Computed values

Pt2SSe2Te (Pm), -2.4% biaxial strain in the (100) plane; PBE+D3(BJ); calculated electronic band gap: 0.00 eV
K2NiF4-type strontium orthostannate (I4/mmm), -2% biaxial strain in the (001) plane; GLLB-SC; electron effective mass m*: 0.41 m0
CdHgSe2 (R3m), -3% biaxial strain in the (0001) plane, other dimensions held; DFT (LDA); elastic strain energy: 22.89 meV atom⁻¹; average in-plane stress (tensile positive): -4.632 GPa
wurtzite magnesium telluride (P6_3mc), -3.6% biaxial strain in the (0001) plane; DFT-PBEsol; strain along the (0001) plane normal: 3.271 %
LiIrGa2 intermetallic (Fm-3m), -3% biaxial strain in the (001) plane; rSCAN; D(E) averaged from about 0.2 eV below to about 0.2 eV above EF: 0.357 states/eV per atom; Fermi-surface average of vF: 8.396 10⁵ m/s
mercury iron aluminum oxide HgFeAl4O8 (F-43m); r2SCAN+rVV10 (remark: doubtful); D(E) averaged from about 0.4 eV below to about 0.4 eV above EF: 0.202 states/eV per atom; spin polarization P close to the Fermi level: -97.67 %
Pb4SSeTe2 (Pmm2), +1.6% biaxial strain in the (010) plane, other dimensions held; DFT-r2SCAN; calculated minimum direct energy gap: 0.776 eV
antifluorite Mg2Sn (Fm-3m); PET-OMat-S (machine-learned potential); isotropic shear modulus μ (Hill approximation): 18.48 GPa; VRH Young's modulus: 47.65 GPa; C11: 59.71 GPa; C12: 26.62 GPa; C44: 19.89 GPa; ν_VRH: 0.289; vs experiment: shear modulus = 34.2 GPa (single crystal, isotropic average of measured single-crystal elastic constants), C11 = 82.4 GPa (300 K), C12 = 20.8 GPa (sound velocities), C44 = 36.6 GPa (sound velocities)